{"compound": "orthorhombic CdMnTe₂", "space_group": "Pmm2", "method": "PBEsol+DMFT", "remark": "not the ground state", "theoretical band gap [eV]": 1.35, "experimental value": "CdMnTe2 (alloy, F-43m): band gap = 2.2 eV (293 K, optical absorption edge)"}
{"compound": "HfZrMn4", "space_group": "F-43m", "method": "PET-OMat-S (machine-learned potential)", "bulk modulus [GPa]": 142}
{"compound": "trigonal Zr₃SSe₅", "space_group": "P3m1", "system": "pressure: 2 GPa", "method": "HSE06+D3(BJ)", "theoretical band gap [eV]": 0.78}
{"compound": "hexagonal MnAl₅", "space_group": "P-62m", "system": "+0.5% biaxial strain parallel to (0001)", "method": "PBEsol", "remark": "without LO-TO splitting", "top optical phonon [cm⁻¹]": 417}
{"compound": "orthorhombic ordered Sc₀.₅In₀.₂₅Al₀.₂₅N", "space_group": "Cmmm", "method": "rev-vdW-DF2", "energy of formation [eV per atom]": -1.27}
{"compound": "HfZrSi2O8", "space_group": "I-4", "system": "+1.2% biaxial strain in the (001) plane", "method": "r2SCAN", "strain normal to the (001) plane [%]": -1.066}
{"compound": "rhombohedral Lu₂RhNi₃", "space_group": "R-3m", "method": "vdW-DF-cx", "remark": "without LO-TO splitting", "top optical phonon [cm⁻¹]": 322}
{"compound": "orthorhombic NiAl", "space_group": "Pmmn", "method": "PET-MAD-S 1.6 (machine-learned potential)", "volume [Å³ per atom]": 12.2, "experimental value": "NiAl (Pm-3m): volume = 11.96 Å³/atom (diffraction)"}
{"compound": "rhombohedral Mg₂PH", "space_group": "R-3m", "method": "PBEsol", "volume [Å³ per atom]": 20.3}
{"compound": "hexagonal Rb₂NaP", "space_group": "P6₃/mmc", "method": "PBEsol", "bulk modulus [GPa]": 16}
{"compound": "orthorhombic TiRhNiCu", "space_group": "Pmmm", "system": "lattice parameters set to HfRhNiCu values", "method": "HSE06", "remark": "without LO-TO splitting", "top optical phonon [cm⁻¹]": 218}
{"compound": "monoclinic Pt₂InF₈", "space_group": "C2/m", "system": "under biaxial strain of +3% in the (010) plane, other dimensions fixed", "method": "r²SCAN+SOC", "density of states within about 0.4 eV of the Fermi level [states/eV per atom]": 0.219}
{"compound": "antiperovskite Sr₃SnO", "system": "under biaxial strain of +2.4% in the (001) plane, other dimensions fixed", "method": "MACE-MPA-0 (machine-learned potential)", "lowest optical phonon at the zone centre (negative if imaginary) [cm⁻¹]": 65.05}
{"compound": "wurtzite CdS", "space_group": "P63mc", "system": "+1% uniaxial strain along [0001]", "method": "r2SCAN", "theoretical smallest direct gap [eV]": 1.597, "experimental value": "unstrained CdS (hexagonal, P63mc): band gap = 2.42 eV"}
{"compound": "orthorhombic ordered Hg₀.₅Zn₀.₅Se", "space_group": "Pmc2₁", "method": "r2SCAN", "energy of formation [eV per atom]": -0.53}
{"compound": "rhombohedral NaSbSe₂", "space_group": "R-3m", "system": "lattice parameters set to NaGdSe₂ values", "method": "HSE06", "theoretical band gap [eV]": 1.03, "experimental value": "unstrained NaSbSe2 (Fm-3m): band gap = 1.3 eV (298 K, approximate)"}